First-principles data

crystal, symmetry, case, method, remark, result, experiment
TiCdCl6, -, "two-dimensional crystal, +2.4% biaxial strain in its plane", PBEsol, -, ionization energy 7.81 eV, -
SrScGa8, C2/m, -, optB86b-vdW, doubtful: it includes the strain energy of another functional's geometry, energy of formation -0.33 eV/atom, -
Ga3Al4As7, R3m, R3m order with 29% unlike pairs, PET-OMAD-S+D3(BJ) (machine-learned potential), -, volume 22.2 Å³/atom, -
Zn2GaNi, "P4/mmm, #123", -, PBE, -, lattice constant a 2.740 Å; lattice constant c 7.693 Å; density 7.449 g/cm³; mean distance to the nearest neighbour 2.581 Å; shortest distance from Ni to its first shell of neighbours 2.529 Å; longest distance from Ni to its first shell of neighbours 2.740 Å, -
ZrBaO3, "I4/mcm, #140", -1% uniaxial strain along [001], PBEsol, -, mean electron mass 0.49 m_e, -
CsKAgGaCl6, P42/mmc, -, PBEsol, -, volume 25.9 Å³/atom, -
Pb3VO5, I4/mcm, -, WC, doubtful: it includes the strain energy of another functional's geometry, energy of formation -1.58 eV/atom, -
Ruddlesden-Popper RuBa2O4, -, -, PBEsol, -, volume 14.7 Å³/atom, -
Ag3SbO3, "I-43m, #217", -, PBEsol, -, volume 15.3 Å³/atom, -
CoW7, "Cmmm, #65", -, r²SCAN, -, density of states within about 0.2 eV of the Fermi level 0.493 states/eV per atom; spin polarisation near the Fermi level 15.12 %; largest spin moment on one atom 1.847 μB, -
NbRuO4, "Cmmm, #65", +1.6% biaxial strain in the (100) plane, PBE, -, net moment 0.17 μB/atom, -
Ga3PAsSb, "Cm, #8", -, AM05, -, calculated smallest direct gap 0.349 eV, -
WTaS4, "P-6m2, #187", -0.5% biaxial strain in the (0001) plane, PBE+D3(BJ), -, density of states within about 0.2 eV of the Fermi level 0.383 states/eV per atom, -
LuYLa2O6, "P3m1, #156", -, PBE, doubtful, hole mass (harmonic mean over directions) 1.270 m_e, -
HfAl2BaO6, "P4/mmm, #123", -, PBE, -, bulk modulus 186 GPa, -
ordered W0.5Mo0.5S2, -, "two-dimensional crystal, on the lattice of WMoSe4", PBE, -, ionization energy 5.60 eV, -
Al6P4SbAs, "Pm, #6", -, PBEsol, -, mean distance from the Al site to its 4 nearest neighbours 2.436 Å, -
tetragonal CsAuI3, I4/mmm, -, LDA, -, volume 35.8 Å³/atom, "volume = 41.49 Å³/atom (297 K, diffraction)"
NiAg2Cu4, I4mm, at 16 GPa, vdW-DF-cx, -, volume 11.9 Å³/atom, -
ordered Mg0.5Zn0.5Te, "P3m1, #156", -, PBEsol, -, volume 30.6 Å³/atom, -
ordered Mg0.5Cd0.5SnO3, "R3, #146", -, PBEsol+D3(BJ), -, calculated smallest direct gap 1.815 eV, -
Pt3TiSSe7, "P3m1, #156", -2.4% biaxial strain in the (11-20) plane, PBE+D3(BJ), -, volume 19.4 Å³/atom, -
TaSbO5, Pm, -, MACE-MPA-0 (machine-learned potential), doubtful, shear modulus (Hill average) 78.66 GPa; Young's modulus (Hill average) 206.3 GPa; Poisson's ratio (Hill average) 0.312; longitudinal speed of sound in a polycrystal 6.715 km/s; transverse speed of sound in a polycrystal 3.512 km/s; elastic Debye temperature 482.6 K, -
Ru2LaGe2, "I4/mmm, #139", -, PBEsol, -, density 8.821 g/cm³; mean distance to the nearest neighbour 2.602 Å; lattice constant a 4.268 Å; lattice constant c 10.05 Å; mean distance from the Ru site to its 4 nearest neighbours 2.429 Å, "a = 4.314, c = 10.129 Å (polycrystal, X-ray diffraction)"